DFT results

Compound; Symmetry; System; Functional; Result; observed
CaMn2O5; C2/m; -; r²SCAN+U; "max. atomic moment 2.48 μB; magnetic polarization J 0.00 T; lowest energy among non-FM spin configurations, referenced to FM -52 meV per magnetic atom"; -
niobium nickel silicide Nb3NiSi3; Immm; -; r²SCAN; ΔHf -0.70 eV/atom; -
MgRhZn2; I4/mmm; -; r²SCAN; total magnetic moment per atom 0.00 μ_B/atom; -
radium actinium oxide Ra3Ac4O9; R3; -; r²SCAN; formation energy with respect to competing phases 43 meV/atom; -
intermetallic ReIr; Pmma; -; PBE; total magnetic moment per atom 0.00 μ_B/atom; -
Si–O–Si dimer capped by H3C– on the left and –OCH3 on the right; -; -; PBE; "strain and steric energy 0.18 eV per dimer; ionization potential 3.83 eV"; -
AuTiS2; P-6m2; -; PBE; ΔHf -0.93 eV/atom; -
BiCuSe2; P63mc; -; r²SCAN+rVV10; ΔHf -0.31 eV/atom; BiCuSe2 (phase not stated): formation enthalpy = -105.9 kJ/mol, or -0.2744 eV/atom (298 K, EMF)
Ba2YInTe5; Cmc21; -; r²SCAN+rVV10; "D_calc 5.66 g/cc; formation energy with respect to competing phases -10 meV/atom; cohesive energy of the solid 4.22 eV/atom"; -
cesium sodium palladium germanide CsNaPd4Ge4; Pmc21; -; r²SCAN; volume 22.7 Å3/atom; -
TbNiBN; P4/nmm; -; r²SCAN; "D_calc 8.79 g/cc; formation energy with respect to competing phases -19 meV/atom; density of states at the Fermi level 0.35 per eV per atom"; -
SnS grown at 700 °C (anion share 1) with Na at a doping level of 10^20.22 cm⁻³; -; -; VASP (PBEsol with hybrid band edges); "log10 of the hole concentration in cm⁻³ 20.24; acceptor ionization energy 0.00140 eV; log10 of the compensating charge density in cm⁻³ 16.04; log10 dopant solubility [cm^-3] 20.55; supersaturation Δμ -0.172 eV"; -
Ti2CuCd; P4/mmm; -; r²SCAN; volume 16.4 Å3/atom; -
Rb2CaZnH6; Fm-3m; -; r²SCAN; total magnetic moment per atom 0.00 μ_B/atom; -
HfO2: monoclinic HfO2 with 2 C and 1 N added, and 1 O removed, in charge state +1, structure 4e1270; -; -; r²SCAN; E − E_initial -2.13 eV; -
aluminum molybdenum rhenium oxide AlMoReO8; P21/m; -; r²SCAN; volume 14.4 Å3/atom; -
copper tin sulfide Cu7Sn2S8; Amm2; -; r²SCAN; "D_calc 4.91 g/cc; formation energy with respect to competing phases 42 meV/atom; cohesive energy of the solid 3.75 eV/atom; density of states at the Fermi level 0.35 per eV per atom"; -
intermetallic Ba2Ir(100) surface; I4/mcm; -; PBE; γ_surf 0.16 J/m2; -
Pd(111) with a top layer of Pd3Zn (temp. 60 °C, pressure 100 Pa); -; -; VASP (RPBE); "minimum energy change for swapping with a second-layer atom -0.27 eV; O + H reaction barrier 1.25 eV; Ea(OH + H) 0.92 eV; base-10 logarithm of the cleaning time in seconds 4.17"; -
lead lutetium vanadium oxide PbLu3V4O16; I-42m; -; HSE06; computed band gap 2.14 eV; -
powellite (CaMoO4); -; -; HSE06; computed lowest direct bandgap 4.87 eV; band gap = 4.76 eV (single crystal, optical absorption edge)
BaAgP; P63/mmc; (10-12) surface; r²SCAN; IP 3.04 eV; -
cobalt telluride CoTe; P63/mmc; -; r²SCAN; total magnetic moment per atom 0.00 μ_B/atom; -
550 °C-annealed GaP with a GaAs content of 30% and beryllium doping of 10^18 cm⁻³ (growth conditions: 650 °C, anion share 0.57, 10^−1 bar hydrogen); -; -; HSE (33% exact exchange) with charged-cell correction; acceptor ionization energy 0.0336 eV; -
nickel thorium nitride Ni2Th3N5; Immm; -; r²SCAN; computed band gap 0.00 eV; -
Li4Ti5O12; C2/c; -; r²SCAN; "electron self-trapping energy 0.35 eV; energy of the self-trapped electron level below the conduction band edge 1.22 eV; depth of the small electron polaron state localised on titanium 1.22 eV"; -
platinum silicide Pt5Si2; I4/mcm; (102)-oriented surface; r²SCAN; work function Φ 5.27 eV; -
thallium strontium chloride TlSrCl3; Pnma; -; r²SCAN+rVV10; ΔHf -2.23 eV/atom; -
scandium sulfide ScS2; P-3m1; -; PBE; "D_calc 2.65 g/cc; formation energy with respect to competing phases 360 meV/atom; cohesive energy of the solid 4.67 eV/atom; density of states at the Fermi level 0.85 per eV per atom"; -
HKMG stack (TaC gate, 2.5 nm HfO2 HK, 0.5 nm SiO2 IL, contact plane containing 4 W, O plane containing 3 C); -; -; PBE; work per unit area to separate the interface into two free surfaces 8.37 J/m2; -
Heusler Cu2ZrAl; Fm-3m; -; PBE; "D_calc 6.67 g/cc; formation energy with respect to competing phases -4 meV/atom; cohesive energy of the solid 4.54 eV/atom; density of states at the Fermi level 0.33 per eV per atom"; -
silver indium tin sulfide AgInSn2S6; C2/m; -; PBEsol; D_calc 4.81 g/cc; -